DFT results

[r²SCAN] Hf2Ti2PdCu (Cmm2, orthorhombic), 2 + 2 superlattice: D(E) averaged from about 0.4 eV below to about 0.4 eV above E_F = 0.632 states/eV per atom
[LDA] FeCo3Ga2 (Cmmm, orthorhombic): D(E) averaged from about 0.4 eV below to about 0.4 eV above E_F = 0.744 states/eV per atom, near-E_F spin polarization = -19.07 %, maximum site-projected spin moment = 2.678 Bohr magnetons
[PBEsol] TiNbC (P-3m1, trigonal), 2 + 2 superlattice: D(E) averaged from about 0.4 eV below to about 0.4 eV above E_F = 0.784 states/eV per atom
[BEEF-vdW] Co2HfSiGe (P4/mmm, tetragonal), 2 + 2 superlattice: D(E) averaged from about 0.4 eV below to about 0.4 eV above E_F = 0.644 states/eV per atom
[LDA] TiNiIn (P63/mmc, hexagonal): D(E) averaged from about 0.4 eV below to about 0.4 eV above E_F = 0.810 states/eV per atom
[r²SCAN] TaNbWAl (P4/mmm, tetragonal), 2 + 2 superlattice: D(E) averaged from about 0.4 eV below to about 0.4 eV above E_F = 0.590 states/eV per atom
[HSE06] Ti4CrMoCo2 (P4/mmm, tetragonal), 1 + 1 superlattice: D(E) averaged from about 0.4 eV below to about 0.4 eV above E_F = 0.527 states/eV per atom, near-E_F spin polarization = -11.63 %, maximum site-projected spin moment = 2.956 Bohr magnetons
[TM] YTaN2 (P63/mmc, hexagonal): D(E) averaged from about 0.4 eV below to about 0.4 eV above E_F = 0.053 states/eV per atom
[vdW-DF2] VMoB3 (Amm2, orthorhombic), 1 + 1 superlattice: D(E) averaged from about 0.4 eV below to about 0.4 eV above E_F = 0.407 states/eV per atom
[MVS] Hf3Nb3Si2 (R-3, rhombohedral), 2 + 2 superlattice: D(E) averaged from about 0.4 eV below to about 0.4 eV above E_F = 0.881 states/eV per atom
[PBEsol] A15 trimolybdenum silicide (Pm-3n, cubic): D(E) averaged from about 0.4 eV below to about 0.4 eV above E_F = 0.484 states/eV per atom
[r²SCAN] FePtNiCu (I-4m2, tetragonal): D(E) averaged from about 0.4 eV below to about 0.4 eV above E_F = 0.449 states/eV per atom, near-E_F spin polarization = -42.74 %, maximum site-projected spin moment = 3.263 Bohr magnetons
[BLYP] Y2AlSn2 (Immm, orthorhombic): D(E) averaged from about 0.4 eV below to about 0.4 eV above E_F = 0.551 states/eV per atom
[PBEsol] CoNi3Ge2 (P4mm): D(E) averaged from about 0.4 eV below to about 0.4 eV above E_F = 0.792 states/eV per atom
[PBEsol] Na2NiCuAs2 (P-6m2, hexagonal): D(E) averaged from about 0.4 eV below to about 0.4 eV above E_F = 0.594 states/eV per atom, arithmetic mean of the Voigt and Reuss shear moduli = 22.77 GPa, isotropic Young's modulus in the Voigt–Reuss–Hill (VRH) scheme = 59.16 GPa, elastic constant C11 = 139.1 GPa, elastic constant C12 = 84.96 GPa, elastic constant C13 = 17.63 GPa
[SOGGA] Heusler TiCo2Sn (Fm-3m, cubic): D(E) averaged from about 0.4 eV below to about 0.4 eV above E_F = 0.556 states/eV per atom, near-E_F spin polarization = -1.65 %, maximum site-projected spin moment = 1.016 Bohr magnetons [experiment: ordered moment = 1.03 μB (for Co, Moment per Co)]
[WC] NiPt2Zn (P4/mmm): D(E) averaged from about 0.4 eV below to about 0.4 eV above E_F = 0.972 states/eV per atom
[PBEsol] titanium monoboride (Pnma, orthorhombic): D(E) averaged from about 0.4 eV below to about 0.4 eV above E_F = 0.544 states/eV per atom
[PBEsol] Sc3Zr (P21/m, monoclinic) (remark: doubtful: the average over energy may be far from the value at the Fermi level itself, and can even change the other way): D(E) averaged from about 0.4 eV below to about 0.4 eV above E_F = 1.504 states/eV per atom
[WC] CdHgS2 (P4/mmm), 1 + 1 superlattice: D(E) averaged from about 0.4 eV below to about 0.4 eV above E_F = 0.252 states/eV per atom
[PBEsol] CrMoP2 (P-3m1, trigonal), 1 + 1 superlattice: D(E) averaged from about 0.4 eV below to about 0.4 eV above E_F = 0.551 states/eV per atom
[WC] TaVSi4 (P4/mmm, tetragonal), 1 + 1 superlattice: D(E) averaged from about 0.4 eV below to about 0.4 eV above E_F = 0.352 states/eV per atom
[vdW-DF] ordered Hf0.5Zr0.5I2Cl (C2, monoclinic), 1 + 1 superlattice (remark: doubtful): D(E) averaged from about 0.4 eV below to about 0.4 eV above E_F = 0.531 states/eV per atom
[r²SCAN] ordered Sr0.5Ca0.5Mg2InO (P4/mmm, tetragonal), 2 + 2 superlattice: D(E) averaged from about 0.4 eV below to about 0.4 eV above E_F = 0.298 states/eV per atom
[r²SCAN] Ti2CoSb (P21/m): D(E) averaged from about 0.4 eV below to about 0.4 eV above E_F = 0.713 states/eV per atom
[PBEsol] LaCuAu2 (Cmcm, orthorhombic): D(E) averaged from about 0.4 eV below to about 0.4 eV above E_F = 0.462 states/eV per atom
[r²SCAN] ordered Hf1.5Zr1.5Pt2Ni (P-1, triclinic), 2 + 2 superlattice: D(E) averaged from about 0.4 eV below to about 0.4 eV above E_F = 0.663 states/eV per atom
[r²SCAN] Rh2Cu3Ni3 (Pmmn, orthorhombic), 2 + 2 superlattice: D(E) averaged from about 0.4 eV below to about 0.4 eV above E_F = 0.976 states/eV per atom, near-E_F spin polarization = -46.49 %, maximum site-projected spin moment = 0.784 Bohr magnetons
[PBEsol] TiCo2CuAl2 (Amm2, orthorhombic): D(E) averaged from about 0.4 eV below to about 0.4 eV above E_F = 0.558 states/eV per atom
[OFR2] ZrMoMgC (P63mc, hexagonal): D(E) averaged from about 0.4 eV below to about 0.4 eV above E_F = 0.724 states/eV per atom
[LDA] BaSr2CaIr4 (Pm), 2 + 2 superlattice: D(E) averaged from about 0.4 eV below to about 0.4 eV above E_F = 0.549 states/eV per atom
[LDA] V4Cr (R-3m): D(E) averaged from about 0.4 eV below to about 0.4 eV above E_F = 1.336 states/eV per atom